Computed values

- SrCa3SiGeO8 (space group C2): rigid-ion Morse (force field) arithmetic mean of the Voigt and Reuss shear moduli 35.34 GPa, Hill-averaged Young's modulus 93.30 GPa, highest Gamma-point phonon wavenumber of the calculated cell 909.9 cm^-1, energy of mixing ΔE_mix (reference states: Sr₄SiGeO₈ and Ca₄SiGeO₈, both in space group F222) 4.682 meV atom⁻¹, Poisson's ratio from the Hill-averaged bulk and shear moduli 0.320, longitudinal sound velocity vl (polycrystalline) 6.087 km s⁻¹
- silver chloride (AgCl) (space group No. 186): HSE06 hybrid DFT calculated Eg (direct) 2.775 eV [observed: AgCl (Fm-3m): smallest direct gap 5.1 eV (roughly, at an unstated temperature, from the absorption edge)]
- Mg₂CdZn₂Te₅ (space group No. 44): r2SCAN meta-GGA lowest optical phonon frequency at Γ (imaginary shown as negative) 32.43 cm^-1, lattice thermal conductivity (κxx + κyy + κzz)/3 at 300 K 6.049 W/(m K), isotopically pure lattice thermal conductivity κ_pure at 300 K, averaged over x, y and z 6.237 W/(m K)
- SrIr₃B₂ (space group No. 191): DFT (PBEsol) second-order elastic constant C33 479.8 GPa, second-order elastic constant C44 130.2 GPa, Poisson's ratio from the Hill-averaged bulk and shear moduli 0.257, longitudinal sound velocity vl (polycrystalline) 5.467 km s⁻¹, polycrystalline shear wave velocity 3.125 km s⁻¹, Debye temperature derived from elastic moduli 434.2 K
- Ag₂MgSnS₃Se (space group No. 8): PET-OMAD-S+D3(BJ) (machine-learned potential) E_form -0.53 eV per atom
- Al₄N₃P (space group No. 6), -1.5% isotropic strain within the (001) plane: TPSS volume 12.4 Å³ per atom
- Na₂LiRhH₆ (space group No. 164): DFT-LDA mean electronic dielectric constant ε∞ 3.422, n∞ (orientational average) 1.850, ne − no 0.014
- Na₂CdSTe (space group No. 156), +1.12% [11̄00]/[0001] shear strain: DFT (PBEsol) calculated band gap 1.32 eV